crystal; symmetry; system; theory; remark; calculated electronic band gap [eV]; measured
Ruddlesden–Popper O10Sr4Ti3; -; (001)-plane biaxial strain: -0.5%; HSE06 hybrid DFT; -; 3.31; O10Sr4Ti3 (I4/mmm): band gap = 3.39 eV (film, 49.3 nm, in the basal plane, ellipsometry and reflectivity)
monoclinic Al2GaN2P; Cm, No. 8; -; HSE06 hybrid DFT; -; 0.92; -
AsBi4P; Cm; -; HSE06+D3(BJ); -; 0.00; -
rhombohedral Al3CuGaInO8; R3m, No. 160; -; PBEsol0; -; 2.30; -
paramontroseite O2V; Pnma, No. 62; (001)-plane biaxial strain: +1%; HISS; doubtful; 2.33; unstrained O2V (monoclinic, P21/c): band gap = 0.7 eV (low-temperature semiconducting phase)
monoclinic AlInN4Sc2; C2/m, No. 12; -0.8% uniaxial deformation along [100]; HSE06 hybrid DFT; -; 2.75; -
rhombohedral BaRh2Sn; R-3m, No. 166; +1.5% uniaxial deformation along [0001]; HSE12s; -; 0.00; -
MgZn2N2; P-3m1; -; HSE06 hybrid DFT; -; 1.47; -
rhombohedral Bi2O6SrZr; R3, No. 146; -; AM05; -; 3.15; -
trigonal SeTeV; P3m1, No. 156; -; DFT-LDA; -; 0.00; -
cubic CsNaO6Ta2; Fm-3m, No. 225; -; HSE06 hybrid DFT; -; 3.43; -
Sc2STeSe; P2/m; -; HSE06 hybrid DFT; -; 0.81; -